DFT results

DFT-r2SCAN gives Zr2Si (space group Pnma) (+2.4% biaxial strain in the (001) plane) a cell volume per atom of 20.4 Å3/atom. Experimentally, unstrained Zr2Si (I4/mcm) has a volume of 19.39 Å³/atom (diffraction). PET-OMat-S (machine-learned potential) gives CuAg9 (space group C2/m, no. 12) (at 4 GPa) a cell volume per atom of 16.6 Å3/atom. DFT-PBEsol predicts that Zr3O (space group P6322) has a cell volume per atom of 17.4 Å3/atom. When Zr3O (R-3c) is measured, the volume is 17.83 Å³/atom (diffraction). DFT-HSE06 gives GaBa3O (space group Pm-3m, no. 221) a cell volume per atom of 32.1 Å3/atom. PET-OMat-S (machine-learned potential) gives SnIn2MnO6 (space group R3, no. 146) (+3% biaxial strain in the (10-10) plane) a cell volume per atom of 13.3 Å3/atom. DFT-r2SCAN predicts that SnAg2MgTe4 (space group C2, no. 5) has a cell volume per atom of 33.6 Å3/atom. DFT-PBEsol predicts that PuNa3O4 (space group Fmmm, no. 69) has a cell volume per atom of 13.0 Å3/atom. Experiment gives PuNa3O4 (Fmmm) a volume of 13.32 Å³/atom (298 K, diffraction). DFT (LDA) gives GaIn5NAs5 (space group Cm, no. 8) (at 6 GPa) a cell volume per atom of 22.7 Å3/atom. SOGGA gives AlCdZr2 (space group P4/mmm, no. 123) a cell volume per atom of 19.5 Å3/atom. rVV10 predicts that In3Ni2Co (space group P-3m1, no. 164) has a cell volume per atom of 15.9 Å3/atom. DFT-r2SCAN predicts that Mn5B2 (space group C2/c, no. 15) (remark: doubtful) has a cell volume per atom of 10.7 Å3/atom. DFT-PBEsol predicts that Bi2NiBa (space group Cmcm, no. 63) has a cell volume per atom of 27.9 Å3/atom. DFT-HSE06 predicts that SrMg2Au2Pb2 (space group R-3m) has a cell volume per atom of 24.9 Å3/atom. DFT-r2SCAN gives ordered In0.5Al0.5P0.25Sb0.75 (space group P4mm, no. 99) a cell volume per atom of 24.9 Å3/atom. PET-OMAD-S (machine-learned potential) predicts that PtNiW2 (space group Pmm2, no. 25) (at 2 GPa) has a cell volume per atom of 14.0 Å3/atom. DFT (LDA) predicts that C10H8 (naphthalene) (space group P2_1/c, no. 14) has a cell volume per atom of 8.5 Å3/atom. In the lab, it shows a volume of 9.50 Å³/atom (80 K, diffraction). DFT-r2SCAN predicts that Cu5Ge (space group C2/m, no. 12) (-1.2% biaxial strain in the (100) plane) has a cell volume per atom of 11.9 Å3/atom. DFT-PBEsol gives Co4Rh3Ni (space group P4mm, no. 99) (-0.75% uniaxial strain along [110]) a cell volume per atom of 11.6 Å3/atom. DFT-PBEsol gives Ca2SiSe4 (space group Cmmm, no. 65) a cell volume per atom of 26.6 Å3/atom. DFT-HSE06 gives ZrTlAl2 (space group P4/mmm) a cell volume per atom of 19.3 Å3/atom. DFT-r2SCAN predicts that SnGe5 (space group Cm, no. 8) (at 2 GPa) has a cell volume per atom of 24.0 Å3/atom. AM05 predicts that rock-salt GaTe (space group Fm-3m) has a cell volume per atom of 24.4 Å3/atom. In the lab, GaTe (C2/m) shows a volume of 29.94 Å³/atom (diffraction). DFT-r2SCAN predicts that PdCo3 (space group P6_3/mmc, no. 194) (no spin) has a cell volume per atom of 11.3 Å3/atom. rev-vdW-DF2 predicts that Zr3Pt2S7Se3 (space group P3m1) has a cell volume per atom of 21.7 Å3/atom.